{"formula": "C1 Ge2 Sn3", "sg": "I-4m2", "case": "+0.75% isotropic strain within the (001) plane", "xc": "GGA-PBE", "volume [Å³ per atom]": 25.1}
{"formula": "C2 Si1 Zr1", "sg": "P6₃mc", "xc": "MACE-MPA-0 (machine-learned potential)", "volume [Å³ per atom]": 13.3}
{"formula": "2H-molybdenum(IV) telluride", "sg": "P6₃/mmc", "case": "0.5 GPa", "xc": "rev-vdW-DF2", "lattice constant a [Å]": 3.526, "lattice constant c [Å]": 13.95, "density [g/cm³]": 7.769, "mean distance to the nearest neighbour [Å]": 2.728, "shortest distance from Te to its first shell of neighbours [Å]": 2.728, "longest distance from Te to its first shell of neighbours [Å]": 2.728, "experiment": "MoTe2 (2H, P63/mmc) at ambient pressure: a = 3.519, c = 13.964 Å (slightly Te-deficient, MoTe2-x with x 0.01-0.1); MoTe2 (hexagonal, P63/mmc) at ambient pressure: density 7.7 g/cm³ (298 K)"}
{"formula": "IrIn6Si2O8", "sg": "Fm-3m", "case": "-2.4% biaxial strain in the (001) plane", "xc": "GGA-PBE", "energy relative to the unstrained cell [meV/atom]": 6.770, "mean in-plane stress, positive in tension [GPa]": -2.747}
{"formula": "Mo2 S5 Se3 W2", "case": "nanosheet, +3.6% in-plane uniaxial strain perpendicular to the shortest lattice vector", "xc": "LDA", "mean electron mass [electron masses]": 0.37}
{"formula": "Mo2 Re1 S8 Ti1", "sg": "P3m1", "xc": "RPBE", "net moment [μB per atom]": 0.04}
{"formula": "Hf1 Ni4 Sn1", "sg": "F-43m", "case": "+2% biaxial strain parallel to (001), zero out-of-plane strain", "xc": "PET-OMAD-S (machine-learned potential)", "energy relative to the unstrained cell [meV/atom]": 11.59, "mean in-plane stress, positive in tension [GPa]": 6.690}
{"formula": "Hf1 N4 Nb1 Zr2", "sg": "Cmmm", "xc": "GGA-PBEsol", "lattice constant a [Å]": 6.366, "lattice constant b [Å]": 8.993, "lattice constant c [Å]": 3.174, "density [g/cm³]": 9.318, "mean distance to the nearest neighbour [Å]": 2.233}
{"formula": "C3 Ta2 V1", "sg": "I4/mmm", "case": "+0.75% isotropic strain within the (001) plane", "xc": "GGA-PBEsol", "volume [Å³ per atom]": 10.5}
{"formula": "wurtzite InP", "sg": "P63mc", "xc": "PBE+D3(BJ)", "energy of formation [eV per atom]": -0.20, "experiment": "InP (F-43m): formation enthalpy -75 kJ/mol (298 K, thermochemical tables)"}
{"formula": "Ag7 In3", "sg": "P3m1", "case": "-0.8% strain applied along the [0001] axis", "xc": "GGA-PBE", "remark": "doubtful: the k-mesh, or the interpolation on it, may be too coarse", "mean transverse strain [%]": 0.244}
{"formula": "Ge1 Si2", "sg": "Imm2", "xc": "PW91", "remark": "without LO-TO splitting", "top optical phonon [cm⁻¹]": 469}
{"formula": "Ga1 In1 O3", "sg": "C2/m", "case": "8 GPa", "xc": "r²SCAN", "volume [Å³ per atom]": 11.0, "experiment": "Ga1 In1 O3 (P63/mmc) at ambient pressure: volume 11.42 Å³/atom (diffraction)"}
{"formula": "rock-salt chromium mononitride", "sg": "Fm-3m", "case": "-2% strain applied along the [111] axis", "xc": "SevenNet-0 (machine-learned potential)", "remark": "not the ground state", "volume [Å³ per atom]": 9.0, "experiment": "unstrained CrN (Fm-3m): volume 8.92 Å³/atom (diffraction)"}
{"formula": "As1 In2 P1", "sg": "P-4m2", "case": "+2.4% biaxial strain parallel to (001), zero out-of-plane strain", "xc": "r²SCAN", "theoretical band gap [eV]": 0.21}
{"formula": "Al1 Ga1 N2", "sg": "P-4m2", "xc": "GW (G₀W₀@PBE)", "theoretical smallest direct gap [eV]": 4.158}
{"formula": "Cl1 Hg2 I1", "sg": "I4mm", "xc": "PBEsol+D3", "mean electron mass [electron masses]": 0.33}
{"formula": "Ga1 N3 Y2", "sg": "P3m1", "xc": "PET-OMAD-S (machine-learned potential)", "bulk modulus [GPa]": 124}
{"formula": "Sb3 Sc1 Se2 Te4", "sg": "Pm", "xc": "PBE+D3(BJ)", "lattice constant a [Å]": 7.232, "lattice constant b [Å]": 4.114, "lattice constant c [Å]": 10.11, "density [g/cm³]": 6.142, "mean distance to the nearest neighbour [Å]": 2.846, "β of the conventional cell [°]": 104.1}
{"formula": "WMo3Te8", "sg": "Pmm2", "xc": "LDA", "remark": "doubtful: it includes the strain energy of another functional's geometry", "energy of formation [eV per atom]": -0.24}
{"formula": "As1 Cl1 Ti1", "sg": "P3m1", "case": "+1% isotropic strain within the (0001) plane", "xc": "TASK", "theoretical band gap [eV]": 1.03}
{"formula": "Cd2 Se2 Sn1 Te1", "sg": "P-3m1", "xc": "GGA-PBE", "density of states within about 0.2 eV of the Fermi level [states/eV per atom]": 0.123}
{"formula": "Ge9 Sn1", "sg": "Imm2", "case": "+1.6% strain applied along the [001] axis", "xc": "LDA", "volume [Å³ per atom]": 23.9}
{"formula": "InGaAs2", "sg": "R3m", "case": "-1.5% biaxial strain in the (0001) plane", "xc": "GGA-PBE", "strain normal to the (0001) plane [%]": 0.748}
{"formula": "Lu1 O6 Rb1 Ti2", "sg": "Amm2", "xc": "GGA-PBE", "density [g/cm³]": 5.991, "mean distance to the nearest neighbour [Å]": 1.995, "lattice constant a [Å]": 7.712, "lattice constant b [Å]": 5.597, "lattice constant c [Å]": 5.807, "mean distance from the Rb site to its 20 nearest neighbours [Å]": 3.140}
{"formula": "Au2 O4 Sr1", "sg": "I4₁/a", "xc": "HSE06@PBE", "theoretical smallest direct gap [eV]": 3.243}
{"formula": "BaSrZrNbO6", "sg": "F-43m", "xc": "GGA-PBEsol", "density [g/cm³]": 6.080, "mean distance to the nearest neighbour [Å]": 2.197, "lattice constant a [Å]": 8.202, "mean distance from the Nb site to its 6 nearest neighbours [Å]": 2.011}
{"formula": "BiInSe3", "case": "sheet, +2.4% uniaxial strain in its plane, at right angles to a shortest lattice vector", "xc": "SevenNet-0 (machine-learned potential)", "energy relative to the unstrained cell [meV/atom]": 2.372, "uniaxial stress, positive in tension [N/m]": 1.042}
{"formula": "SnSi4Ge5", "sg": "I-4m2", "case": "-3.6% biaxial strain in the (001) plane", "xc": "PET-OMat-S (machine-learned potential)", "energy relative to the unstrained cell [meV/atom]": 23.75, "mean in-plane stress, positive in tension [GPa]": -4.667}
{"formula": "Mo1 Re1 S2 Se2", "sg": "P3m1", "xc": "r²SCAN+rVV10", "density [g/cm³]": 7.279, "mean distance to the nearest neighbour [Å]": 2.440, "lattice constant a [Å]": 3.245, "lattice constant c [Å]": 12.61, "mean distance from the Mo site to its 6 nearest neighbours [Å]": 2.470}
{"formula": "calcium metaantimonate (CaSb₂O₆)", "sg": "P-31m", "case": "fixed PbSb₂O₆ cell", "xc": "r²SCAN", "theoretical band gap [eV]": 3.37, "experiment": "unstrained CaSb2O6 (layered structure, P-31m): band gap 3.6 eV"}
{"formula": "Mg1 O2 Zn1", "sg": "P4/mmm", "case": "+3% isotropic strain within the (001) plane", "xc": "PBE0@PBE", "theoretical band gap [eV]": 3.86, "experiment": "Mg0.5Zn0.5O (alloy): band gap 4.5 eV (film)"}